DFT results

tetragonal Au2Ag (I4/mmm, tetragonal); SevenNet-0 (machine-learned potential); mean atomic volume: 18.1 A^3/atom
Ba3SiS4O (R3m); HSE06; mean atomic volume: 28.0 A^3/atom
orthorhombic BaPtTe (Cmcm, orthorhombic); r2SCAN; mean atomic volume: 29.2 A^3/atom
cubic LaAlO3 (Pm-3m); r2SCAN; mean atomic volume: 10.9 A^3/atom; vs experiment: volume = 11.08 Å³/atom (diffraction)
Zn3Hg4STe6 (Cm); Stillinger-Weber (force field); mean atomic volume: 29.9 A^3/atom
triclinic ordered Mg2In2.5Ga0.5 (P-1, triclinic); r2SCAN+D3(BJ)-ATM; mean atomic volume: 22.2 A^3/atom
CoIr7Ge8 (R3); r2SCAN; mean atomic volume: 14.3 A^3/atom
tetragonal Ba4CaZn (P4/mmm, tetragonal); HSE06; mean atomic volume: 52.2 A^3/atom
monoclinic AuSn3Sb (P21/c, monoclinic); r2SCAN; mean atomic volume: 28.0 A^3/atom
BiSO3F (P21/m); SevenNet-l3i5 (machine-learned potential); mean atomic volume: 18.0 A^3/atom
orthorhombic NiPd7Cu2 (Amm2, orthorhombic); r2SCAN (remark: doubtful); mean atomic volume: 13.9 A^3/atom
orthorhombic LaO2 (Amm2, orthorhombic); PBEsol; mean atomic volume: 15.1 A^3/atom
monoclinic NiCu (C2/m, monoclinic); PBEsol; mean atomic volume: 10.8 A^3/atom
monoclinic Sc6As2S (C2/m, monoclinic); PBEsol; mean atomic volume: 19.7 A^3/atom
alpha-cristobalite SiO2; PET-OMat-S (machine-learned potential); mean atomic volume: 15.3 A^3/atom; vs experiment: volume = 14.27 Å³/atom (296 K, diffraction)
tetragonal In4AsPSb2 (I-4, tetragonal); CAM-B3LYP; mean atomic volume: 30.5 A^3/atom
tetragonal TiAlPt10P2 (I4/mmm, tetragonal); mBEEF; mean atomic volume: 14.5 A^3/atom
vacancy-ordered double perovskite Rb2HfCl6 (Fm-3m); PBEsol; mean atomic volume: 28.6 A^3/atom
triclinic La4AlGa3O12 (P-1, triclinic); PBEsol; mean atomic volume: 11.5 A^3/atom
monoclinic Ti2Nb2C3 (C2/m, monoclinic); PBEsol; mean atomic volume: 11.8 A^3/atom
monoclinic CdZn2STeSe (Cm, monoclinic); r2SCAN; mean atomic volume: 25.5 A^3/atom
orthorhombic Cr3Au5 (Cmmm, orthorhombic); r2SCAN (remark: not the ground state); mean atomic volume: 17.1 A^3/atom
trigonal Mo2CoNi2Si4 (P-3m1, trigonal); PBEsol; mean atomic volume: 13.7 A^3/atom
monoclinic V3Se2S2 (Cm, monoclinic); PBEsol; mean atomic volume: 15.8 A^3/atom
hexagonal DyCuSn (P63mc, hexagonal); PBEsol; mean atomic volume: 21.0 A^3/atom
cubic Nb12BiSb3 (Fm-3, cubic); PET-MAD-S 1.6 (machine-learned potential); mean atomic volume: 18.7 A^3/atom
tetragonal ScTi2PtN (I4/mcm, tetragonal); PBEsol; mean atomic volume: 14.1 A^3/atom
hexagonal Ti4AuAsN2 (P-6m2, hexagonal); r2SCAN+D3(BJ)-ATM; mean atomic volume: 13.0 A^3/atom
tetragonal Co3NiCu3 (I4mm, tetragonal); PBEsol; mean atomic volume: 10.8 A^3/atom
orthorhombic SrCaHgP2 (Cmc21, orthorhombic); HSE06; mean atomic volume: 24.9 A^3/atom
double perovskite Sr2InReO6; PBEsol; mean atomic volume: 13.1 A^3/atom
trigonal TiP2O6F2 (P-3m1, trigonal); r2SCAN+D3(BJ); mean atomic volume: 12.6 A^3/atom